Simulation summary

crystal; symmetry; functional; incompressibility [GPa]; measured
ordered SrZr₀.₇₅Ti₀.₂₅O₃; P4/mmm, no. 123; r²SCAN; 169; -
CaAuIn; Pnma; r²SCAN; 65; -
As1 B1 O3 Sr3; P6₃/mmc, no. 194; r2SCAN+rVV10; 61; -
tetragonal NaTaO₃; P4/mbm, no. 127; r²SCAN; 155; -
In2 Li2 S6 Si1; Cc, no. 9; r2SCAN+rVV10; 33; -
Ca3 Ni2 Sn7; Cmmm, no. 65; PBEsol; 62; -
O4 Ti1 Zn2; P4₃22, no. 95; r2SCAN+rVV10; 184; O4 Ti1 Zn2 (alloy, Fd-3m): bulk modulus 162 GPa (synchrotron XRD in a diamond-anvil cell)
Ba2 Ge1 Se1; Cmcm, no. 63; r²SCAN; 33; -
SrVTeO6; P312; r²SCAN; 104; -
Al2BiSb; I-42d; r2SCAN+rVV10; 52; -
Ag1 Al1 Cr4 Se8; F4̄3m, no. 216; r²SCAN; 76; -
Nb1 O6 Sr2 Y1; P2₁/c, no. 14; r²SCAN; 147; -
Ge2 Mn2 Pr1; I4/mmm, no. 139; r²SCAN; 81; -
O1 Zr2; P312, no. 149; r²SCAN; 164; -
B2 Mn3 O6; Pnnm, no. 58; r²SCAN; 134; -
Mg1 Zr8; C2/m, no. 12; r²SCAN; 87; -